Computed values

hybrid DFT (HSE06) gives Lu2UO6 (C2/c) a computed E$_g$ of 2.6 eV.

hybrid DFT (HSE06) predicts that monoclinic PrSb₃S₆ (P2₁/m) (remark: 4f levels left out) has a computed E$_g$ of 1.5 eV.

G0W0 with spin-orbit coupling gives ZnSiCO (R3m) a computed E$_g$ of 3.6 eV.

hybrid DFT (HSE06) gives CaC$_2$ (Pa$\bar{3}$, #205) a computed E$_g$ of 4.6 eV.

DFT (r2SCAN) gives Al$_5$Nb$_3$O$_{12}$ (P$\bar{3}$c1, #165) a computed E$_g$ of 2.0 eV.

rev-vdW-DF2 predicts that MgHfSb2F12 (P3) has a computed E$_g$ of 4.5 eV.

hybrid DFT (HSE06) predicts that WO$_3$ (P31m, #157) has a computed E$_g$ of 3.7 eV. In the lab, WO3 (γ, monoclinic I) shows a band gap of 2.6 eV (298 K).

hybrid DFT (HSE06) gives Zn$_2$BeSi$_3$N$_6$ (Pna2$_1$, #33) a computed E$_g$ of 5.6 eV.

hybrid DFT (HSE06) gives Mg8ZnN6 (P63/mcm) a computed E$_g$ of 2.2 eV.

hybrid DFT (HSE06) predicts that CaZnSn$_3$O$_8$ (P6$_3$mc, #186) has a computed E$_g$ of 3.5 eV.

DFT (r2SCAN) gives Cu$_2$SbTeSe$_2$ (Imm2, #44) a computed E$_g$ of 0.0 eV.

hybrid DFT (HSE06) gives orthorhombic Rb₂CuTaTe₄ (Fddd) a computed E$_g$ of 2.1 eV.

QSGW gives HgCd$_5$O$_6$ (C2/m, #12) a computed E$_g$ of 1.2 eV.

r2SCAN+rVV10 predicts that Ra4Ba4PtHf7O24 (P-3m1) has a computed E$_g$ of 3.1 eV.

DD-RSH-CAM predicts that C$_2$H$_4$B$_7$N$_7$ (Pm, #6) has a computed E$_g$ of 7.2 eV.

hybrid DFT (HSE06) gives PbHfCl6 (C2) a computed E$_g$ of 5.0 eV.

hybrid DFT (HSE06) gives Ga$_3$AlO$_6$ (R3, #146) a computed E$_g$ of 5.3 eV. As measured, Al0.5Ga1.5O3 (alloy, monoclinic beta, C2/m) has a band gap of 5.15 eV (film, XPS energy loss onset).

hybrid DFT (HSE06) predicts that AuS (P2$_1$/c, #14) has a computed E$_g$ of 0.8 eV.

hybrid DFT (HSE06) gives Rb2GaAlSn4 (I-42d) a computed E$_g$ of 0.6 eV.

hybrid DFT (HSE06) predicts that CsTlCdTe$_2$Se (Cc, #9) has a computed E$_g$ of 1.2 eV.

hybrid DFT (HSE06) gives HoHCl2 (P63/mmc) (remark: 4f levels left out) a computed E$_g$ of 5.4 eV.

hybrid DFT (HSE06) gives KNa3Ta4Si8O28 (P1) a computed E$_g$ of 6.0 eV.

DD-r2SCANH with spin-orbit coupling gives GaAlN2 (Pmn21) a computed E$_g$ of 4.8 eV.

HSEsol predicts that Mg2SeS (P-4m2) has a computed E$_g$ of 3.7 eV.

HSE06+D3 predicts that AuSiAs (R-3) has a computed E$_g$ of 1.0 eV.

GW (G₀W₀@r2SCAN) predicts that alpha-ZrNI (Pmmn) (start: r²SCAN) has a computed E$_g$ of 2.8 eV.

G0W0 with spin-orbit coupling gives CdSiSb2 (I-42d) a computed E$_g$ of 0.8 eV.

hybrid DFT (HSE06) predicts that rhombohedral barium nickelate (BaNiO₃) (R3̄m, No. 166) has a computed E$_g$ of 1.8 eV.

hybrid DFT (HSE06) gives TaOBr$_3$ (P2$_1$/m, #11) a computed E$_g$ of 3.5 eV.

hybrid DFT (HSE06) gives Rb2Hg2ZnSnSb4 (P21212) a computed E$_g$ of 0.5 eV.

r2SCAN+rVV10 gives In$_4$Al$_4$SnSiTe$_8$ (P$\bar{4}$, #81) a computed E$_g$ of 1.5 eV.

DFT (r2SCAN) gives Ba2Pb (Fm-3m) a computed E$_g$ of 0.3 eV.